- AlZr4ScN2 in No. 187: SevenNet-l3i5 (machine-learned potential) polycrystalline shear modulus in the Voigt-Reuss-Hill approximation 48.37 GPa, E_VRH 130.0 GPa, elastic modulus C11 201.5 GPa, elastic modulus C12 110.2 GPa, elastic modulus C13 104.0 GPa, elastic modulus C33 208.0 GPa
- SnAlZr6 in No. 200: DFT-PBEsol electronic density of states near the Fermi level (within about 0.4 eV) 1.193 states/eV per atom
- (11-20)-oriented Co2Rh surface in No. 164, 3.9 Å thin film: DFT-PBE E_surf 2.2 J/m2
- (010)-oriented AlInN2 surface in No. 26, 17.4 Å thin film: DFT-PBE mean nearest-neighbor separation 1.961 Å, geometric slab thickness excluding atomic radii 15.23 Å, shortest interatomic distance d_min 1.894 Å
- (110)-oriented Au surface in No. 225, 13.3 Å thin film: EAM (force field) E_surf 1.0 J/m2 [observed: Au (Fm-3m): mean surface energy = 1.41 J/m² (near melting point)]
- CsIO3 in No. 160, phosphorus atom occupying an oxygen lattice site (P_O), 1/27 substitution: PBE+D3(BJ) total magnetization of the cell 1 μ_B, highest spin magnetic moment among all atomic sites 0.357 μ_B
- wurtzite MgO in No. 186: HSE03 calculated Eg^dir 4.835 eV [observed: MgO (Fm-3m): band gap = 7.8 eV (direct)]
- Ga3AlP4 in No. 215: CHGNet 0.3.0 (machine-learned potential) highest phonon frequency at q = 0 for the cell used in the calculation 255.3 cm-1, energy relative to the composition-weighted average of GaP and AlP in their F-43m forms -2.263 meV/atom
- In3Sc2YN6 in No. 12: DFT-PBEsol (remark: without LO-TO splitting) maximum zone-center phonon frequency (no LO-TO splitting) 552 cm-1
- Ga2AsSb in Pmc21: DFT-PBE V/N 27 A^3/atom
- In2AsSb in P3m1, (11-20) surface, 6.7 Å film: DFT-PBEsol E_vac − E_CBM 4.3 eV
- (010)-oriented AuSe surface in No. 12, 7.5 Å thin film: DFT-r2SCAN (remark: doubtful: it includes the strain energy of another functional's geometry) E_surf 0.8 J/m2
- Sr4Sb4Bi3P in No. 107: MACE-MPA-0 (machine-learned potential) V/N 35 A^3/atom
- HfZr2Ti2N5 in C2/m, Ta substituting for Zr, 25% Ta: DFT-PBE a-axis length 9.917 Å, lattice constant b 4.448 Å, c 7.018 Å, avg. dopant–NN distance (6 neighbors) 2.208 Å, relative change in volume per atom -1.385 %
- (100)-oriented NbTaMgO6 surface in No. 113, 9.5 Å thin film: DFT-r2SCAN E_vac − E_CBM 5.0 eV
- NbSSe in No. 164, atomically thin sheet, number of layers: 4: optB88-vdW electronic density of states near the Fermi level (within about 0.2 eV) 0.887 states/eV per atom
- BaSc2ZrO6 in Pmc21: DFT (LDA) calculated bandgap 3.2 eV
- WVN2 in No. 44: DFT-PBE electronic density of states near the Fermi level (within about 0.2 eV) 0.526 states/eV per atom, mean magnitude of the group velocity on the Fermi surface 3.860 10⁵ m/s
- (101)-oriented θ-CuAl2 surface, 5.6 Å thin film: DFT-PBEsol work function 4.5 eV
- ZrHfN2 in No. 123: DFT-PBEsol (remark: doubtful: it includes the strain energy of another functional's geometry) formation energy from the elements -2.0 eV per atom
- SiGe7 in No. 215: PET-OMat-S (machine-learned potential) polycrystalline shear modulus in the Voigt-Reuss-Hill approximation 44.89 GPa, E_VRH 107.1 GPa, ΔH_mix from the Fd-3m end members Si and Ge 9.828 meV/atom, Poisson's ratio (Hill) 0.193, Vickers hardness HV from an empirical formula 6.778 GPa, isotropic aggregate VP 4.982 km s⁻¹
- (11-20)-oriented NbNaO3 surface in No. 161, 8.2 Å thin film: DFT-PBE E_vac − E_VBM 7.2 eV
- C in No. 227: DFT-PBE V/N 6 A^3/atom [observed: volume = 5.67 Å³/atom (313 K, diffraction)]
- Cu7AgO4 in No. 166, neutral copper-site vacancy (V_Cu) (site 2 of 3), 24-atom supercell, referenced to the pure elements: DFT-PBEsol energy of formation 0.6 eV
- CsCl-type CsBr: DFT-PBE a-axis length 4.392 Å, theoretical density 4.171 g cm⁻³, mean nearest-neighbor separation 3.804 Å, average distance from Br to its 8 nearest neighbors 3.804 Å [observed: a = 4.296 Å (CsCl type), density = 4.44 g/cm³ (CsCl type, 293 K)]
- Mn2GaAl in Pmmm, (110) surface, 13.0 Å film: PW91 (remark: doubtful) density of states at the Fermi energy 0.636 states/eV per atom, spin polarisation near the Fermi level -46.56 %
- HfTaNb2N4 in P3m1, C substituting for N (next to 3 Hf and 3 Nb), 1 in 16: DFT-PBEsol electronic density of states near the Fermi level (within about 0.4 eV) 0.238 states/eV per atom
- (110)-oriented TiZrGe2Si2 surface in No. 22, 4.4 Å thin film: rev-vdW-DF2 electronic density of states near the Fermi level (within about 0.2 eV) 0.528 states/eV per atom
- Si7C in No. 215: DFT-PBE electronic density of states near the Fermi level (within about 0.4 eV) 0.077 states/eV per atom
- TaHfTe4 in No. 10, atomically thin sheet, number of layers: 2: r2SCAN+D3(BJ) cleavage energy Ecl 0.4 J/m2
- WTaO4 in No. 65, neutral tungsten-site vacancy (V_W), 24-atom supercell: DFT-PBEsol electronic density of states near the Fermi level (within about 0.4 eV) 0.271 states/eV per atom
- Co3IrGeSi3 in No. 146, neutral silicon antisite on the iridium site (Si_Ir), 32-atom supercell, referenced to the pure elements: PET-MAD-S 1.6 (machine-learned potential) energy of formation 3.4 eV